Task: estimate the PBE+D3(BJ) result for monoclinic NbTaZrTiS₈ (P2/m).
Answer: volume 19.0 Å³/atom

Task: estimate the PW91 result for cubic K₃Cs (Fm3̄m).
Answer: volume 81.4 Å³/atom

Measurements on YN (Fm-3m) find a volume of 14.65 Å³/atom (diffraction).
Q: What does WC give for hexagonal YN (yttrium nitride) (P6₃/mmc)?
A: The volume is 16.8 Å³/atom.

Experimentally, unstrained AlAg (R-3m) has a volume of 17.18 Å³/atom (diffraction).
Q: What does PET-OMAD-S (machine-learned potential) give for monoclinic AlAg (Pm) ((001) in-plane biaxial strain of -1.5%)?
A: The volume is 15.9 Å³/atom.

Task: estimate the PBEsol result for MnFe2Pd3Ni6 (Pm) (+1.5% uniaxial strain along [001]).
Answer: volume 12.0 Å³/atom

Q: What does PBEsol give for hexagonal MnK₆O₄ (P6₃mc) (antiferromagnetic order between adjacent (0001) planes)?
A: The volume is 18.3 Å³/atom.

Measurements on Nb (Im-3m) at ambient pressure find a volume of 17.98 Å³/atom (diffraction).
Q: What does PBEsol give for Nb (niobium) (at a pressure of 12 GPa)?
A: The volume is 16.5 Å³/atom.

Q: What does PBEsol give for MgZnO2 (P3m1) (-4.5% biaxial strain in the (0001) plane)?
A: The volume is 11.3 Å³/atom.